DFT results

r2SCAN gives a neutral strontium monovacancy (V_Sr) in Sr2CaAu4Ga3 intermetallic (space group P-4m2) (30-atom cell) a density of states N(E) averaged over approximately EF ± 0.4 eV of 0.459 states/eV per atom.

PET-MAD-S 1.6 (machine-learned potential) predicts that selenium at the phosphorus position (Se_P) in scandium zirconium phosphide (ScZr2P) (space group Cmcm) (1 in 6) has a substitution energy of 0.27 eV.

r2SCAN predicts that a (001)-oriented film of PdNi intermetallic (about 9 Å thick ({311} on the underlying cubic axes), with Pt for the outermost Pd) has a work function of 5.29 eV.

HSE06 gives a neutral gold monovacancy (V_Au) in PtAu2Zn intermetallic (space group P4/mmm) (32-atom cell, from the pure elements) (remark: doubtful: it includes the strain energy of another functional's geometry) an energy of formation of 0.97 eV.

HSE06 predicts that a neutral germanium monovacancy (V_Ge) in barium aluminum germanide (Ba2Al7Ge) (space group P-4m2) (40-atom cell, from the pure elements) (remark: doubtful: it includes the strain energy of another functional's geometry) has an energy of formation of 1.19 eV.

WC gives the (100) face of RuRh3 intermetallic (space group I4/mmm) (5.7 Å film) (remark: doubtful: it includes the strain energy of another functional's geometry) an E_surf of 2.86 J/m².

r2SCAN+SOC predicts that CaScTiPt2 (space group I-4m2) has a ΔEf of -0.96 eV/atom.

PET-OMat-S (machine-learned potential) gives a neutral magnesium monovacancy (V_Mg) (next to 10 Mg and 2 Nb) in Mg14NbBi intermetallic (space group P-6m2) (48-atom cell, from the pure elements) an energy of formation of 1.43 eV.

HSE06 gives the (110) surface of Sc2Zr2Ag (space group I4/mmm) (4.5 Å film) (remark: doubtful: it includes the strain energy of another functional's geometry) an E_surf of 1.17 J/m².

HSE06 gives Pt3Al intermetallic (space group Pm-3m) a density of states N(E) averaged over approximately EF ± 0.4 eV of 0.496 states/eV per atom.

PBEsol predicts that lead at the niobium position (Pb_Nb) (14-fold site) in Ta4Nb3V intermetallic (space group P4/mmm) (1 in 12) has a density of states N(E) averaged over approximately EF ± 0.4 eV of 1.229 states/eV per atom.

WC predicts that neutral palladium on the scandium site (Pd_Sc) (next to 12 Cu and 4 Sc) in Sc3PdCu8 intermetallic (space group P3m1) (36-atom cell, from the pure elements) (remark: doubtful: it includes the strain energy of another functional's geometry) has an energy of formation of -0.31 eV.

r2SCAN predicts that a neutral gallium monovacancy (V_Ga) (12-fold site) in YNi4Ga6 intermetallic (space group P-6m2) (33-atom cell) has a density of states N(E) averaged over approximately EF ± 0.4 eV of 0.417 states/eV per atom.

HSE06 gives phosphorus at the oxygen position (P_O) (site 1 of 2) in lanthanum lead titanium oxide (La2PbTiO6) (space group R3) (1 in 24) a calculated energy gap between occupied and unoccupied states of 1.509 eV, a net spin magnetic moment per cell of 1 Bohr magnetons and a highest spin moment of any atom of 0.312 Bohr magnetons.

HSEsol predicts that the (100) face of sodium silver chloride (Na2AgCl3) (space group Immm) (7.9 Å film) has a calculated minimum direct band gap of 3.842 eV.

r2SCAN+rVV10 predicts that a neutral chromium monovacancy (V_Cr) in chromium nickel antimonide (CrNi6Sb) (space group P4/mmm) (32-atom cell, from the pure elements) (remark: doubtful: it includes the strain energy of another functional's geometry) has an energy of formation of 1.78 eV.

PBEsol predicts that zirconium rhodium silicide (ZrRh5Si) (space group P4/mmm) has a density of states N(E) averaged over approximately EF ± 0.4 eV of 0.878 states/eV per atom.

PET-OMat-S (machine-learned potential) predicts that the (10-10) surface of Y2Co3Ge (space group P63/mmc) (9.0 Å film) has an E_surf of 1.24 J/m².

r2SCAN+D3(BJ) gives a neutral phosphorus monovacancy (V_P) in silicon phosphide (SiP) (space group P-3m1) (36-atom cell) a highest spin moment of any atom of 0.105 Bohr magnetons.

HSE06 gives a neutral scandium monovacancy (V_Sc) in Sc2Zn2Sn intermetallic (space group P4/mbm) (30-atom cell, from the pure elements) (remark: doubtful: it includes the strain energy of another functional's geometry) an energy of formation of 3.12 eV.

MVS gives a two-dimensional structure of silver sulfide (AgS2) (space group Fmmm) (1 layer) a calculated band gap of 0.65 eV.

BEEF-vdW predicts that La2Cu2AsP (space group C2/m) has a density of states N(E) averaged over approximately EF ± 0.4 eV of 0.639 states/eV per atom.

r2SCAN predicts that tellurium at the arsenic position (Te_As) in InB3P2As2 (space group Amm2) (1 in 18) has a density of states N(E) averaged over approximately EF ± 0.4 eV of 0.116 states/eV per atom.

As measured, CaSnO3 (Pnma) has an ionisation energy of 8.207 eV (film, 17 nm, in situ UPS). r2SCAN gives the (100) surface of CaSnO3 (space group Pnma) (8.5 Å film) an E_vac − E_VBM of 6.50 eV.

HSE06 gives FePd7 intermetallic (space group Fm-3m) a density of states N(E) averaged over approximately EF ± 0.4 eV of 0.527 states/eV per atom, a spin polarization near the Fermi level of -66.60 % and a highest spin moment of any atom of 3.855 Bohr magnetons.

PBEsol gives LiCa2RuO6 (space group P21/c) a density of states N(E) averaged over approximately EF ± 0.4 eV of 0.455 states/eV per atom, a spin polarization near the Fermi level of 34.53 % and a highest spin moment of any atom of 0.475 Bohr magnetons.

r2SCAN predicts that a two-dimensional structure of vanadium chromium sulfide (V2CrS6) (space group C2/m) (2 layers) (remark: doubtful: the cells may differ in a second way, such as a distortion that only some of them made, so their differences needn't come from the stated change) has a work function of 5.99 eV.

HSE06 predicts that UPb2TeO8 (001) (space group P21/c) (7.9 Å film) has an E_vac − E_VBM of 6.68 eV.

r2SCAN gives TaCo3 intermetallic (space group I4/mmm) a density of states N(E) averaged over approximately EF ± 0.2 eV of 0.869 states/eV per atom, a mean Fermi velocity ⟨vF⟩ of 3.019 10⁵ m/s, a spin polarization near the Fermi level of -66.09 % and a highest spin moment of any atom of 1.261 Bohr magnetons.

SevenNet-0 (machine-learned potential) predicts that ZrAgAl intermetallic (space group P-6m2) (remark: doubtful: it relaxed to a cell whose proportions differ from the given one's by over 8%) has a second-order elastic constant C44 of 37.18 GPa, a ν (Hill average) of 0.365, a speed of sound (longitudinal, polycrystalline) of 4.642 km s⁻¹, a vt (polycrystal) of 2.142 km s⁻¹ and an elastic Debye temperature θD of 269.1 K.

PBEsol+SOC gives the (100) surface of SrCo2Ga2 (space group P4/nmm) (4.2 Å film) a net magnetic moment μ of 0.24 Bohr magnetons per atom.

MACE-MPA-0+D3(BJ) (machine-learned potential) predicts that magnesium aluminum gallium telluride (Mg2AlGa3Te8) (space group C2) has a V/N of 31.7 A^3/atom.